Calculated properties

formula & space group & case & functional & remark & result & experimental value \\
\hline
Ca3Ti2O7 & I4/mmm & - & r²SCAN & - & density 3.79 g/cm^3; energy relative to competing phases 44 meV/atom; cohesive energy of the solid 6.32 eV/atom & Ca3Ti2O7 (Cmc21): density = 3.75 g/cm³ (annealed at 1200 C) \\
Fe2Ga7N9 & P31m & - & r2SCAN+rVV10 & - & density 5.93 g/cm^3; energy relative to competing phases 37 meV/atom; cohesive energy of the solid 4.68 eV/atom & - \\
Li3NbO4 & Cmcm & - & r²SCAN & - & density 3.15 g/cm^3; energy relative to competing phases 40 meV/atom; cohesive energy of the solid 5.40 eV/atom & - \\
Zr2AlGe2 & P4/mbm & - & r²SCAN & - & density 6.45 g/cm^3; energy relative to competing phases 142 meV/atom; cohesive energy of the solid 5.14 eV/atom; density of states at the Fermi energy 0.53 per eV per atom & - \\
HgAl2Te4 & I-4 & - & HSE06 & - & calculated smallest direct gap 1.92 eV & - \\
Zr4Se9S3 & Pm & gap: HSE06, wavelength: 589, thickness: 500 & r2SCAN+rVV10 with independent particles and HSE06's gap, where absorption reaches 1 per μm & by direct transitions alone, 0.37 eV above the indirect gap & photon energy at which the absorption coefficient reaches 1 μm⁻¹ 1.65 eV & - \\
SrAlF5 & Pnma & - & r²SCAN & - & total magnetic moment per atom 0.00 μB per atom & - \\
CaF2 & Fddd & - & PBE & - & atomic volume 14.2 Å³/atom & CaF2 (Fm-3m): volume = 13.58 Å³/atom (diffraction) \\